First-principles data

monoclinic Ba3Sr4O7 in C2/m, monoclinic by G0W0 with the Bethe-Salpeter equation (from r2SCAN) => calculated G0W0+BSE optical gap 4.26 eV, G0W0-BSE energy of the first direct exciton 4.27 eV, calculated exciton binding energy Eb accounted for in the optical band gap 0.51 eV
tetragonal Y2MoO6 in I-42m, tetragonal by G0W0 with the Bethe-Salpeter equation (from r2SCAN) (remark: estimated for the indirect exciton, with the direct one at 4.44 eV) => calculated G0W0+BSE optical gap 4.23 eV
K2NaYF6 in Fm-3m by G0W0 with the Bethe-Salpeter equation (from r2SCAN) => calculated G0W0+BSE optical gap 9.42 eV, G0W0-BSE energy of the first direct exciton 9.42 eV, calculated exciton binding energy Eb accounted for in the optical band gap 1.58 eV
kyanite (Al2SiO5) in P-1, triclinic by G0W0 with the Bethe-Salpeter equation (from r2SCAN) (remark: estimated for the indirect exciton, with the direct one at 8.81 eV) => calculated G0W0+BSE optical gap 8.68 eV; vs experiment: band gap 9.4 eV (kyanite, 300 K, normal-incidence specular reflectance)
trigonal KLiTiF6 in P312, trigonal by G0W0 with the Bethe-Salpeter equation (from r2SCAN) => calculated G0W0+BSE optical gap 5.92 eV, G0W0-BSE energy of the first direct exciton 5.92 eV, calculated exciton binding energy Eb accounted for in the optical band gap 4.05 eV
trigonal Mg2ZnP2 in P3m1, trigonal by G0W0 with the Wannier-Mott model (from r2SCAN) (remark: estimated for the indirect exciton, with the direct one at 2.36 eV, and with the binding by the Wannier-Mott model) => calculated G0W0+BSE optical gap 1.87 eV
Sr2TeF2 in I4/mmm by G0W0 with the Bethe-Salpeter equation (from r2SCAN) (remark: estimated for the indirect exciton, with the direct one at 4.15 eV) => calculated G0W0+BSE optical gap 3.76 eV
CaSi7N10 in Pc by G0W0 with the Bethe-Salpeter equation (from r2SCAN) (remark: estimated for the indirect exciton, with the direct one at 5.42 eV) => calculated G0W0+BSE optical gap 5.28 eV
orthorhombic La2MoO6 in P212121, orthorhombic by G0W0 with the Bethe-Salpeter equation (from r2SCAN) => calculated G0W0+BSE optical gap 3.44 eV, G0W0-BSE energy of the first direct exciton 3.44 eV, calculated exciton binding energy Eb accounted for in the optical band gap 0.92 eV; vs experiment: La2MoO6 (I-42m): band gap 3.65 eV (powder, absorption edge from reflection spectrum)
zinc-blende BP by G0W0 with the Wannier-Mott model (from r2SCAN) (remark: estimated for the indirect exciton, with the direct one at 4.49 eV, and with the binding by the Wannier-Mott model) => calculated G0W0+BSE optical gap 2.11 eV; vs experiment: band gap 2.0 eV (zinc blende)
ZnBe3Se4 in I-42m by G0W0 with the Wannier-Mott model (from r2SCAN) (remark: with the binding by the Wannier-Mott model) => calculated G0W0+BSE optical gap 4.10 eV, G0W0-BSE energy of the first direct exciton 4.10 eV
cubic CsAlO2 in Fd-3m, cubic by G0W0 with the Bethe-Salpeter equation (from r2SCAN) => calculated G0W0+BSE optical gap 6.81 eV, G0W0-BSE energy of the first direct exciton 6.82 eV, calculated exciton binding energy Eb accounted for in the optical band gap 0.60 eV